{"compound": "HgGa4P4Se", "space_group": "R3m", "system": "+1.5% biaxial strain in the (0001) plane, other dimensions held", "method": "DD-r²SCANH+SOC", "calculated Eg (direct) [eV]": 1.493}
{"compound": "In2AlGaSe4", "space_group": "C2", "method": "PBEsol+D3", "remark": "doubtful: it relaxed to a cell whose proportions differ from the given one's by over 8%", "formation enthalpy [eV per atom]": -0.57}
{"compound": "FePtP", "space_group": "P4/nmm", "method": "DFT-r2SCAN", "ρ [g/cm^3]": 12.26, "mean NN distance [Å]": 2.205, "unit-cell parameter a [Å]": 3.670, "length of lattice vector c [Å]": 5.673, "average Pt-site bond length (first coordination sphere) [Å]": 2.259}
{"compound": "TiAs2O6F2", "space_group": "P-3m1", "method": "rVV10", "lowest Γ-point phonon frequency excluding acoustic modes (imaginary reported as negative) [cm^-1]": -90.04}
{"compound": "wurtzite AlAs", "space_group": "P63mc", "method": "DFT-r2SCAN", "cell volume per atom [Å^3/atom]": 22.9, "experiment": "AlAs (F-43m): volume = 22.67 Å³/atom (diffraction)"}
{"compound": "Al3P2As", "space_group": "P-4m2", "method": "DFT-HSE06", "calculated bandgap energy [eV]": 2.03}
{"compound": "CaRu2SiP", "space_group": "I4mm", "method": "PET-OMat-S (machine-learned potential)", "lowest Γ-point phonon frequency excluding acoustic modes (imaginary reported as negative) [cm^-1]": 161.4}
{"compound": "RbLiTeO4", "space_group": "I-4", "method": "DFT-PBEsol", "remark": "without LO-TO splitting", "ω_max(Γ) [cm^-1]": 775}
{"compound": "Sc2Al3AgSe8", "space_group": "Imm2", "method": "DFT-HSE06", "Al–neighbour distance averaged over the 4 closest atoms [Å]": 2.512}
{"compound": "PtS", "space_group": "P42/mmc", "method": "GFN1-xTB (tight binding)", "remark": "doubtful: it relaxed to a cell whose proportions differ from the given one's by over 8%; without LO-TO splitting", "ω_max(Γ) [cm^-1]": 371}
{"compound": "Al3Au4Sn", "space_group": "Im-3m", "method": "DFT-r2SCAN", "cell volume per atom [Å^3/atom]": 17.9}
{"compound": "CH4", "space_group": "I-43m", "method": "rev-vdW-DF2", "remark": "doubtful: two programs disagree under rev-vdW-DF2", "cell volume per atom [Å^3/atom]": 9.8}